{"compound": "Cs5Lu3Cr2S10", "space_group": "No. 166", "method": "r²SCAN+rVV10", "remark": "the magnetic order is undecided", "maximum local magnetic moment [μB]": 2.97, "volume magnetization μ_0M [T]": 0.00, "energy change from FM to the most stable non-FM ordering [meV per magnetic atom]": 0.0}
{"compound": "NiV2O6", "space_group": "No. 14", "method": "DFT (PBEsol)", "maximum local magnetic moment [μB]": 1.32, "volume magnetization μ_0M [T]": 0.00, "energy change from FM to the most stable non-FM ordering [meV per magnetic atom]": -9}
{"compound": "SrFe2AsN", "space_group": "No. 63", "method": "DFT (r2SCAN)", "maximum local magnetic moment [μB]": 2.61, "volume magnetization μ_0M [T]": 0.00, "magnitude of the spin polarisation of the Fermi-level density of states [%]": 0.0, "energy change from FM to the most stable non-FM ordering [meV per magnetic atom]": -357}
{"compound": "Sr3Ni2O5F2", "space_group": "No. 139", "method": "DFT (r2SCAN)", "maximum local magnetic moment [μB]": 0.73, "volume magnetization μ_0M [T]": 0.00, "magnitude of the spin polarisation of the Fermi-level density of states [%]": 0.0, "energy change from FM to the most stable non-FM ordering [meV per magnetic atom]": -96}
{"compound": "MgCoZn", "space_group": "Imma", "method": "DFT (r2SCAN)", "maximum local magnetic moment [μB]": 1.53, "volume magnetization μ_0M [T]": 0.00, "magnitude of the spin polarisation of the Fermi-level density of states [%]": 0.0, "energy change from FM to the most stable non-FM ordering [meV per magnetic atom]": -5}
{"compound": "NiV4S8", "space_group": "No. 2", "method": "DFT (r2SCAN)", "maximum local magnetic moment [μB]": 1.29, "volume magnetization μ_0M [T]": 0.21, "magnitude of the spin polarisation of the Fermi-level density of states [%]": 96}
{"compound": "ScMn9Si6", "space_group": "No. 38", "method": "DFT (r2SCAN)", "maximum local magnetic moment [μB]": 3.44, "volume magnetization μ_0M [T]": 1.34, "magnitude of the spin polarisation of the Fermi-level density of states [%]": 16, "energy change from FM to the most stable non-FM ordering [meV per magnetic atom]": 18}
{"compound": "Cr2PtAu", "space_group": "I4/mmm", "method": "DFT (PBE)", "maximum local magnetic moment [μB]": 3.00, "volume magnetization μ_0M [T]": 0.00, "magnitude of the spin polarisation of the Fermi-level density of states [%]": 0.0, "energy change from FM to the most stable non-FM ordering [meV per magnetic atom]": -479}
{"compound": "MnFe2CoRh2", "space_group": "P-3m1", "method": "DFT (r2SCAN)", "maximum local magnetic moment [μB]": 3.77, "volume magnetization μ_0M [T]": 2.06, "magnitude of the spin polarisation of the Fermi-level density of states [%]": 25, "energy change from FM to the most stable non-FM ordering [meV per magnetic atom]": 126}
{"compound": "ZrCo2Be2", "space_group": "No. 139", "method": "DFT (r2SCAN)", "maximum local magnetic moment [μB]": 1.48, "volume magnetization μ_0M [T]": 0.00, "magnitude of the spin polarisation of the Fermi-level density of states [%]": 0.0, "energy change from FM to the most stable non-FM ordering [meV per magnetic atom]": -21}
{"compound": "Sr2GaUO6", "space_group": "No. 14", "method": "DFT (r2SCAN)", "maximum local magnetic moment [μB]": 0.87, "volume magnetization μ_0M [T]": 0.00, "energy change from FM to the most stable non-FM ordering [meV per magnetic atom]": -1}
{"compound": "Mn3GaAs", "space_group": "No. 129", "method": "DFT (r2SCAN)", "maximum local magnetic moment [μB]": 3.99, "volume magnetization μ_0M [T]": 0.00, "magnitude of the spin polarisation of the Fermi-level density of states [%]": 0.0, "energy change from FM to the most stable non-FM ordering [meV per magnetic atom]": -103.9}
{"compound": "Sr2CrRuO6", "space_group": "P4/mmm", "method": "DFT (r2SCAN)", "maximum local magnetic moment [μB]": 2.07, "volume magnetization μ_0M [T]": 0.00, "magnitude of the spin polarisation of the Fermi-level density of states [%]": 0.0}
{"compound": "CsKMn3Al2O9", "space_group": "No. 63", "method": "r²SCAN+U", "remark": "the magnetic order is undecided", "maximum local magnetic moment [μB]": 3.32, "volume magnetization μ_0M [T]": 0.00, "energy change from FM to the most stable non-FM ordering [meV per magnetic atom]": -10.8}
{"compound": "EuPt5", "space_group": "No. 191", "method": "DFT (r2SCAN)", "maximum local magnetic moment [μB]": 6.63, "volume magnetization μ_0M [T]": 0.00, "magnitude of the spin polarisation of the Fermi-level density of states [%]": 0.0, "energy change from FM to the most stable non-FM ordering [meV per magnetic atom]": -3}
{"compound": "CePtIn", "space_group": "Pnma", "method": "DFT (PBE)", "maximum local magnetic moment [μB]": 0.70, "volume magnetization μ_0M [T]": 0.14, "magnitude of the spin polarisation of the Fermi-level density of states [%]": 71, "energy change from FM to the most stable non-FM ordering [meV per magnetic atom]": 6}
{"compound": "Li2Ni3Al2O8", "space_group": "No. 1", "method": "r²SCAN+U", "maximum local magnetic moment [μB]": 1.65, "volume magnetization μ_0M [T]": 0.00, "energy change from FM to the most stable non-FM ordering [meV per magnetic atom]": -94}
{"compound": "CsFeTiO4", "space_group": "No. 9", "method": "DFT (r2SCAN)", "maximum local magnetic moment [μB]": 3.51, "volume magnetization μ_0M [T]": 0.00, "energy change from FM to the most stable non-FM ordering [meV per magnetic atom]": -297}
{"compound": "La2Fe2P2N", "space_group": "No. 12", "method": "DFT (r2SCAN)", "maximum local magnetic moment [μB]": 2.34, "volume magnetization μ_0M [T]": 0.00, "magnitude of the spin polarisation of the Fermi-level density of states [%]": 0.0, "energy change from FM to the most stable non-FM ordering [meV per magnetic atom]": -58}
{"compound": "V3TeI7", "space_group": "Cm", "method": "r²SCAN+U+rVV10", "maximum local magnetic moment [μB]": 2.08, "volume magnetization μ_0M [T]": 0.19, "energy change from FM to the most stable non-FM ordering [meV per magnetic atom]": 3}
{"compound": "V2O3F", "space_group": "No. 4", "method": "r²SCAN+U", "maximum local magnetic moment [μB]": 1.32, "volume magnetization μ_0M [T]": 0.56, "magnitude of the spin polarisation of the Fermi-level density of states [%]": 100, "energy change from FM to the most stable non-FM ordering [meV per magnetic atom]": 17}
{"compound": "Cs2BaVBr6", "space_group": "P21/c", "method": "DFT (PBE)", "maximum local magnetic moment [μB]": 2.53, "volume magnetization μ_0M [T]": 0.00, "energy change from FM to the most stable non-FM ordering [meV per magnetic atom]": -2}
{"compound": "CsNiO2", "space_group": "Cmcm", "method": "r²SCAN+rVV10", "remark": "the magnetic order is undecided", "maximum local magnetic moment [μB]": 0.63, "volume magnetization μ_0M [T]": 0.00}
{"compound": "MnMoTeO6", "space_group": "No. 18", "method": "r²SCAN+rVV10", "maximum local magnetic moment [μB]": 4.13, "volume magnetization μ_0M [T]": 0.00, "energy change from FM to the most stable non-FM ordering [meV per magnetic atom]": -18}
{"compound": "Sr3V2H2O5", "space_group": "No. 71", "method": "DFT (r2SCAN)", "maximum local magnetic moment [μB]": 1.27, "volume magnetization μ_0M [T]": 0.00, "energy change from FM to the most stable non-FM ordering [meV per magnetic atom]": -134}
{"compound": "Mn4BiSb3", "space_group": "No. 25", "method": "DFT (r2SCAN)", "maximum local magnetic moment [μB]": 3.95, "volume magnetization μ_0M [T]": 0.99, "magnitude of the spin polarisation of the Fermi-level density of states [%]": 5, "energy change from FM to the most stable non-FM ordering [meV per magnetic atom]": 82}
{"compound": "wurtzite MnO", "space_group": "P63mc", "expt.": "MnO (Fm-3m): ordered moment 4.61 μB (for Mn, at 2 K, by neutron diffraction, on a powder)", "method": "r²SCAN+U+rVV10", "maximum local magnetic moment [μB]": 4.00, "volume magnetization μ_0M [T]": 0.00, "energy change from FM to the most stable non-FM ordering [meV per magnetic atom]": -147}
{"compound": "CoThI5Br", "space_group": "No. 2", "method": "r²SCAN+U", "maximum local magnetic moment [μB]": 2.65, "volume magnetization μ_0M [T]": 0.00, "energy change from FM to the most stable non-FM ordering [meV per magnetic atom]": -1}
{"compound": "Cr2S2ICl", "space_group": "Pmm2", "method": "r²SCAN+rVV10", "remark": "the magnetic order is undecided", "maximum local magnetic moment [μB]": 2.80, "volume magnetization μ_0M [T]": 0.51, "energy change from FM to the most stable non-FM ordering [meV per magnetic atom]": 0.0}
{"compound": "Li8Cr2O9", "space_group": "No. 2", "method": "DFT (r2SCAN)", "remark": "the magnetic order is undecided", "maximum local magnetic moment [μB]": 0.79, "volume magnetization μ_0M [T]": 0.13, "energy change from FM to the most stable non-FM ordering [meV per magnetic atom]": 0.0}
{"compound": "LiEu2In", "space_group": "No. 225", "method": "DFT (r2SCAN)", "maximum local magnetic moment [μB]": 6.97, "volume magnetization μ_0M [T]": 0.00, "magnitude of the spin polarisation of the Fermi-level density of states [%]": 0.0, "energy change from FM to the most stable non-FM ordering [meV per magnetic atom]": -36.4}
{"compound": "Mn2FeO4", "space_group": "No. 141", "expt.": "Mn2FeO4 (spinel): saturation moment per atom 0.221 μB", "method": "DFT (r2SCAN)", "maximum local magnetic moment [μB]": 3.57, "volume magnetization μ_0M [T]": 0.62, "magnitude of the spin polarisation of the Fermi-level density of states [%]": 100, "energy change from FM to the most stable non-FM ordering [meV per magnetic atom]": -246}